Simulation summary

Within HISS, a (11-20)-oriented surface of Al4GaAsSb4 (No. 160) (8.6 Å film) is found to have a calculated direct gap Eg,dir of 2.004 eV. Within PBEsol, a (010)-oriented surface of Ag3BrI2 (No. 44) (6.7 Å film) is found to have a calculated direct gap Eg,dir of 2.029 eV. Within HSE06, a (001)-oriented surface of Ti2GeO6 (No. 136) (8.8 Å film) is found to have a calculated direct gap Eg,dir of 3.222 eV. RhLiSe2 (No. 164) was studied in MS2, where its calculated direct gap Eg,dir equals 1.167 eV. The (11-20) surface of YH2Cl (P6/mmm) (7.6 Å film) was studied in HSE06, where its calculated direct gap Eg,dir equals 2.937 eV. The (11-20) surface of CsSnSb (P63mc) (4.5 Å film) was studied in HSE06, where its calculated direct gap Eg,dir equals 1.398 eV. Within optB86b-vdW, orthorhombic TlO4Cl is found to have a calculated direct gap Eg,dir of 4.860 eV. Within evGW0@r2SCAN, the (0001) surface of Li3As (P63/mmc) (11.7 Å film) is found to have a calculated direct gap Eg,dir of 2.598 eV. Within sX-LDA, a (110)-oriented surface of In2GeS (No. 122) (8.5 Å film) is found to have a calculated direct gap Eg,dir of 1.054 eV. The (100) surface of MgTl2SiTe4 (I-42m) (4.2 Å film) was studied in HSE06, where its calculated direct gap Eg,dir equals 1.471 eV. A (100)-oriented surface of HgPtCs2Br6 (No. 139) (11.7 Å film) was studied in HSE12, where its calculated direct gap Eg,dir equals 2.434 eV. Within r2SCAN+SOC, RuSbAs (No. 14) is found to have a calculated direct gap Eg,dir of 0.709 eV. potassium astatide (No. 225) was studied in HSE06, where its calculated direct gap Eg,dir equals 3.848 eV. The (11-20) surface of Pb2CdSeTe2 (P3m1) (8.7 Å film) was studied in HISS, where its calculated direct gap Eg,dir equals 1.992 eV. Within HISS, a (11-20)-oriented surface of YLi2RbCl6 (No. 148) (9.7 Å film) is found to have a calculated direct gap Eg,dir of 6.604 eV. A (100)-oriented surface of GaBaLiP2 (No. 12) (16.2 Å film) was studied in r2SCAN, where its calculated direct gap Eg,dir equals 0.705 eV. Within HSE06, a (010)-oriented surface of ThK4O4 (No. 12) (5.6 Å film) is found to have a calculated direct gap Eg,dir of 1.593 eV. Within r2SCAN+rVV10+SOC, α-sodium antimony disulfide is found to have a calculated direct gap Eg,dir of 1.177 eV. In experiments on NaSbS2 (alloy, Fm-3m), the smallest direct gap is 2.0 eV (film, optical absorption). A sheet of ZrSe2 (R-3m) (1 layer) was studied in N12-SX, where its calculated direct gap Eg,dir equals 2.010 eV. Measurements on bulk ZrSe2 (P-3m1) find a smallest direct gap of 1.61 eV. The (11-20) surface of RbLiSnF6 (P312) (10.8 Å film) was studied in PBEsol, where its calculated direct gap Eg,dir equals 2.403 eV. Within r2SCAN, a (010)-oriented surface of ZnCd2SeTe2 (No. 8) (4.4 Å film) is found to have a calculated direct gap Eg,dir of 2.469 eV. Within HSEsol, a (010)-oriented surface of ZrCa2O4 (No. 55) (19.6 Å film) is found to have a calculated direct gap Eg,dir of 4.741 eV. Within HSE06, BeMgSe2 (No. 122) is found to have a calculated direct gap Eg,dir of 3.653 eV. Within HSE06, a (010)-oriented surface of CuYCaTe3 (No. 11) (8.4 Å film) is found to have a calculated direct gap Eg,dir of 2.099 eV. Within HSE12s+SOC, a (100)-oriented surface of MgCa2AsSb (No. 36) (8.8 Å film) is found to have a calculated direct gap Eg,dir of 1.057 eV. Within PBEsol, a (001)-oriented surface of InNaSi2O6 pyroxene (10.3 Å film) is found to have a calculated direct gap Eg,dir of 1.254 eV. A (100)-oriented surface of ZnLiRbO2 (No. 12) (14.3 Å film) was studied in HISS, where its calculated direct gap Eg,dir equals 3.361 eV. A (110)-oriented surface of AlGaIn2S6 (No. 15) (8.3 Å film) was studied in HSE06, where its calculated direct gap Eg,dir equals 2.830 eV. A (100)-oriented surface of Al2Ag2SSe3 (No. 5) (16.3 Å film) was studied in HSE06, where its calculated direct gap Eg,dir equals 2.536 eV. The (010) surface of MgZnTe2 (Pna21) (8.9 Å film) was studied in HSE06, where its calculated direct gap Eg,dir equals 3.237 eV. Zn2AgBO4 (No. 121) was studied in HLE17, where its calculated direct gap Eg,dir equals 2.646 eV. Within HISS+SOC, SnPdScLi (No. 216) is found to have a calculated direct gap Eg,dir of 1.133 eV and an orientationally averaged effective hole mass (harmonic average) of 0.253 m_e.